Computed values

Compound  Symmetry  Case  experiment  Theory  Result
carbon diselenide (CSe2)  #64  -  -  r2SCANh  theoretical smallest direct gap 2.821 eV
Ti5In3  Cmmm  -  -  GGA-PBEsol  lowest ω_opt(Γ) (< 0 if imaginary) 83.68 1/cm
C22H24S2  P-1  at 1.5 GPa  C22H24S2 (P-1) at ambient pressure: volume = 9.79 Å³/atom (300 K, diffraction)  r2SCAN+D4  mean atomic volume 8.3 Å³/atom
TaCu  P4/nmm  -  -  MACE-MPA-0 (machine-learned potential)  compression modulus 167 GPa
ordered CBr0.5Cl0.5  #15  -  -  r2SCAN+D3(BJ)  reciprocal of the direction-averaged inverse hole effective mass 2.197 m_e
LaAuSe2  #58  -  -  r²SCAN  electron band mass 0.40 m_e
Sc5BiSe4  #71  biaxial ε∥ = -0.5%, (001) plane  -  r²SCAN  theoretical Eg 0.00 eV
Fe2BC3  Fmm2  -  -  PBEsol+SOC  electronic density of states near the Fermi level (within about 0.4 eV) 0.460 states/eV per atom; max. atomic spin moment ms 2.025 μB; magnitude of the largest atomic orbital magnetic moment 0.077 μB